Computed values

CuAlxB1−xSe2 (x = 0.5) (space group I-42d, no. 122), randomly substituted solid solution / HSE / calculated band gap: 2.5 eV
intermetallic Sr2CuAg (space group R3m, no. 160) / r2SCAN+rVV10 / calculated band gap: 0.0 eV
Cu2ZnSn0.25Ge0.75S4 (space group Pmn2_1, no. 31), randomly substituted solid solution / HSE / calculated band gap: 1.6 eV
BaAgP1−xSbx (x = 0.767) (space group P6_3/mmc, no. 194), randomly substituted solid solution / HSE / calculated band gap: 0.6 eV
InxSc1−xN (x = 0.75) (space group P6_3mc, no. 186), randomly substituted solid solution / HSE / calculated band gap: 1.8 eV
GaP1−xAsx (x = 0.255) (space group F-43m, no. 216), randomly substituted solid solution / HSE / calculated band gap: 2.2 eV
Nb3TeI3Cl4 (space group P3m1, no. 156) / r2SCAN+rVV10 / calculated band gap: 1.0 eV
As2Te1.889Se1.111 (space group C2/m, no. 12), randomly substituted solid solution / HSE / calculated band gap: 0.8 eV
LaRhSn (space group P-62m) / r²SCAN / calculated band gap: 0.0 eV [observed: band gap 0 eV (a metal, no gap)]
Ti5NbO12 (titanium niobium oxide) (space group C2/m, no. 12) / r2SCAN+U / calculated band gap: 0.0 eV
SrWxMo1−xO4 (x = 0.1) (space group I4_1/a, no. 88), randomly substituted solid solution / HSE / calculated band gap: 5.3 eV
Mo(S1−xTex)2 (x = 0.3635) (space group R3m, no. 160), randomly substituted solid solution / HSE / calculated band gap: 1.5 eV
MoS1.257Se0.743 (space group R3m), random alloy / HSE / calculated band gap: 1.5 eV
CuGaSSe (space group I-42d, no. 122), randomly substituted solid solution / HSE / calculated band gap: 1.7 eV [observed: undoped CuGaSSe (I-42d): band gap 2.08 eV (experimental value quoted from Samanta)]
CuScxGa1−xO2 (x = 0.9) (space group R-3m, no. 166), randomly substituted solid solution / HSE / calculated band gap: 3.6 eV
Ca(H2PO4)2·H2O (space group P-1) / r2SCAN+rVV10 / calculated band gap: 6.2 eV
intermetallic Sr6PdPt (space group Amm2, no. 38) / r2SCAN+rVV10 / calculated band gap: 0.0 eV
Nb3VO8 (space group Cm) / r²SCAN / calculated band gap: 0.0 eV
ZnxFe1−xCr2O4 (x = 0.75) (space group Fd-3m, no. 227), randomly substituted solid solution / HSE / calculated band gap: 3.1 eV
ZnO0.933S0.067 (space group P63mc), random alloy / HSE / calculated band gap: 2.2 eV